DFT results

- Ir2BaP2 (I4/mmm): LDA net magnetization 0.0 μB/atom
- ZnAgRbS2 (P21/c), temperature: 300: r2SCAN+rVV10 largest principal value of the r2SCAN BTE lattice thermal conductivity tensor at 300 K 0.82 W/mK, average lattice thermal conductivity κL at 300 K without isotope scattering (Boltzmann transport equation, r2SCAN) 0.73 W/mK, τ_4ph⁻¹/τ_tot⁻¹ for heat-carrying modes (r2SCAN-BTE, T = 300 K) 15 %, phonon mean free path at which the normalized cumulative κL reaches 0.5 (BTE with r2SCAN, T = 300 K) 27.1 nm, aa component of the lattice thermal conductivity tensor at 300 K (BTE with r2SCAN force constants) 0.75 W/mK, r2SCAN lattice thermal conductivity κL in the b direction at 300 K from the phonon Boltzmann equation 0.67 W/mK
- PSCl (P21/c): HSE06+D3 calculated Eg 3.5 eV
- stannous carbonate (SnCO3) (R3m): r2SCAN, static, by perturbation theory static Kurtz–Perry coefficient dKP 8.79 pm/V, maximum static nonlinear optical coefficient d over all directions for parallel polarisations 13.14 pm/V
- NbSrO3 (Pnma): r2SCAN average volume per atom 13 A^3/atom [lab value: volume = 13.07 Å³/atom (diffraction)]
- GeWO4 (C2/m): r2SCAN+U net magnetization 0.0 μB/atom
- CsClF2 (P4/mmm): r2SCAN crystallographic density Dx 3.36 g/cm^3, ΔE vs. competing phases 48 meV per atom, crystal binding energy relative to isolated atoms 2.74 eV atom⁻¹
- NiNb4P (P4/mcc): r2SCAN+rVV10 degree of current spin polarization (negative when minority-spin dominated) 0.0 %, r.m.s. velocity on the Fermi surface 2.64 10⁵ m/s, minimum directional plasma frequency 2.65 eV, ρλ product 16.1 10⁻¹⁶ Ω m², ρλ along the best axis 12.0 10⁻¹⁶ Ω m², ρ × λ (worst-case axis) 19.5 10⁻¹⁶ Ω m²
- Al2Pd (Fm-3m): r2SCAN+rVV10 net magnetization 0.0 μB/atom
- MgRb2SiO4 (I-4): r2SCAN crystallographic density Dx 3.77 g/cm^3, crystal binding energy relative to isolated atoms 5.05 eV atom⁻¹
- SnNb4B2 (I4/mcm), element: Sn: PET-MAD, harmonic, on a structure that the potential relaxed and DFT didn't lowest Γ-point optical phonon frequency from a machine-learned potential (negative if imaginary) 70 cm⁻¹, ω_max(Γ) (MLIP, no LO-TO splitting) 795 cm⁻¹, phonon ω_min over cell-doubling q (ML potential, < 0 if imaginary) 64 cm⁻¹, frequency of the most unstable phonon mode with a machine-learned interatomic potential (negative, or 0 if all modes are stable) 0 cm⁻¹, highest phonon frequency from a machine-learned interatomic potential 795 cm⁻¹, mean phonon frequency ⟨ω⟩ (MLIP) 294 cm⁻¹
- PbGeP2Se6 (P21): r2SCAN maximum longitudinal piezoelectric constant e33 0.75 C/m², largest transverse piezoelectric stress coefficient e31,f of a film clamped in plane 0.52 C/m², max. harvester FoM e31,f²/ε 1.1 GPa
- Zr4O2N3F3 (P1): r2SCAN+D4 net magnetization 0.0 μB/atom
- AuPtSbTe3 (P3m1): r2SCAN 300 K resistivity of 8-nm-wide square nanowires calculated with the r²SCAN functional 49.6 μΩ cm
- niobium oxide tribromide (NbOBr3) (C2): HSE06 calculated direct gap Eg^dir 3.06 eV
- rock-salt chromium(III) nitride: r2SCAN E_f -0.9 eV atom⁻¹ [lab value: formation enthalpy = -29.8 kcal/mol (298 K)]